Task: estimate the DFT-HSE06 result for scheelite-type ScVO4.
Answer: calculated widest gap near the Fermi level 3.980 eV and calculated gap between filled and empty levels 3.980 eV
Experiment gives ScVO4 (I41/amd) an optical gap of 3.49 eV (77 K, lowest band of the luminescence excitation spectrum).

Task: estimate the optB88-vdW result for a neutral Sn vacancy defect in trigonal Ca3 Ga3 Pt1 Sn2 [No. 157] (cell size N_atoms = 27).
Answer: density of states within about 0.4 eV of the Fermi level 0.366 states/eV per atom

Task: estimate the SevenNet-l3i5 (machine-learned potential) result for neutral antisite Mo on the Co sublattice in tetragonal Co1 Mo2 Ni1 [No. 139] (32-atom supercell, elemental reference states).
Answer: formation energy 0.23 eV

Task: estimate the DFT-r2SCAN result for the (001) surface of Ca4PdIn [C2/c] (11.2 Å film).
Answer: mean distance to the nearest neighbour 2.980 Å, distance between the film's outermost nuclei 10.61 Å and shortest distance between two atoms 2.794 Å

Q: What does r2SCAN-L give for the (100) surface plane of tetragonal Au1 Bi2 Ca1 [No. 129] (d_slab = 11.7 Å)?
A: The work function is 3.76 eV.

Q: What does BEEF-vdW give for the (100) surface of Y2Cu2Ga [Immm] (8.2 Å film) (remark: doubtful: it includes the strain energy of another functional's geometry)?
A: The surface energy is 1.23 J/m².

Task: estimate the DFT-r2SCAN result for the (11-20) surface plane of rhombohedral Be1 K4 P2 [No. 166] (d_slab = 8.3 Å).
Answer: surface energy 0.38 J/m²

Task: estimate the r2SCAN+SOC result for a neutral Pt vacancy defect in rhombohedral Cu6 Pt1 [No. 166] (Cu-rich limit, 28-atom supercell) (remark: doubtful: it includes the strain energy of another functional's geometry).
Answer: formation energy 1.08 eV

Q: What does r2SCAN+rVV10 give for the (100) surface plane of monoclinic Co8 Pt3 [No. 12] (d_slab = 7.8 Å) (remark: doubtful: it includes the strain energy of another functional's geometry)?
A: The surface energy is 2.77 J/m².

Task: estimate the DFT-r2SCAN result for the (10-10) surface plane of trigonal Al3 Ru6 Ta1 Ti2 [No. 164] (d_slab = 3.7 Å).
Answer: work function 4.28 eV

Task: estimate the rev-vdW-DF2 result for a (001) slab of Pd4 W1 (thickness ≈ 8 Å, Pt substituted for the outermost Pd).
Answer: work function 5.58 eV

Task: estimate the DFT-HSE06 result for the (111) surface plane of cubic Cr1 V1 [No. 227] (d_slab = 6.6 Å).
Answer: calculated band gap 0.00 eV

Q: What does SevenNet-l3i5 (machine-learned potential) give for Cd4As7P [P1]?
A: The shear modulus (Hill average) is 12.24 GPa, the Young's modulus (Hill average) is 33.68 GPa, the highest zone-centre vibration of the computed cell is 310.0 cm⁻¹, the energy of mixing from CdP2 and CdAs2 in the Pna21 structure is 8.725 meV/atom, the Poisson's ratio (Hill average) is 0.376 and the longitudinal speed of sound in a polycrystal is 3.535 km/s.

Q: What does OFR2 give for Se on the S site (site 3 of 4) in hexagonal Nb2 S8 Ta1 W1 [No. 187] (1-in-32 replacement) (remark: doubtful: the cells may differ in a second way, such as a distortion that only some of them made, so their differences needn't come from the stated change)?
A: The density of states within about 0.4 eV of the Fermi level is 0.503 states/eV per atom.

Task: estimate the DFT (LDA) result for neutral antisite Sb on the Ga sublattice (next to 2 As and 2 Sb) in tetragonal ordered GaAs0.25Sb0.75 [No. 115] (32-atom supercell, elemental reference states) (remark: doubtful: it includes the strain energy of another functional's geometry).
Answer: formation energy 1.53 eV

Q: What does DFT-HSE06 give for a neutral H interstitial in Pt5AgSi [P4/mmm] (28-atom cell, from the pure elements) (remark: doubtful: it includes the strain energy of another functional's geometry)?
A: The formation energy is 0.05 eV.

Task: estimate the PET-OMat-S (machine-learned potential) result for Heusler Co2MnGa.
Answer: volume 11.5 Å³ per atom

Task: estimate the DFT-HSE06 result for trigonal Ba3 Mg1 Sb6 Zn5 [No. 157].
Answer: calculated band gap 0.51 eV

Task: estimate the DFT-PBEsol result for tetragonal Ca4 Ga2 Ge1 Ir4 Si1 [No. 107].
Answer: density of states within about 0.4 eV of the Fermi level 0.441 states/eV per atom, shear modulus (Hill average) 49.04 GPa, Young's modulus (Hill average) 121.0 GPa, highest zone-centre vibration of the computed cell 368.1 cm⁻¹, energy of mixing from Ca2Ir2GaSi and Ca2Ir2GaGe in the P4mm structure -0.725 meV/atom and Poisson's ratio (Hill average) 0.234

Task: estimate the v2-sregTM result for the (001) surface plane of orthorhombic Al2 As2 Ga1 P1 [No. 71] (d_slab = 11.3 Å).
Answer: density of states within about 0.2 eV of the Fermi level 0.257 states/eV per atom

Task: estimate the DFT-PBEsol result for tetragonal Ba1 Fe1 P1 [No. 129].
Answer: volume 23.7 Å³ per atom

Q: What does r2SCAN+D3(BJ)+SOC give for a neutral Pd vacancy in YPdGa2 [Cmcm] (32-atom cell)?
A: The density of states within about 0.4 eV of the Fermi level is 0.406 states/eV per atom.

Task: estimate the MACE-MPA-0 (machine-learned potential) result for Pt2NiZn [I4/mmm].
Answer: formation energy -0.31 eV per atom

Q: What does DFT-r2SCAN give for Bi on the Te site in orthorhombic Ca1 Cu1 S2 Sc1 Te1 [No. 63] (1-in-6 replacement)?
A: The lattice constant a is 3.801 Å, the lattice constant b is 13.68 Å, the lattice constant c is 10.53 Å, the mean distance from the doped site to its 2 nearest neighbours is 2.615 Å and the change in volume per atom is 0.771 %.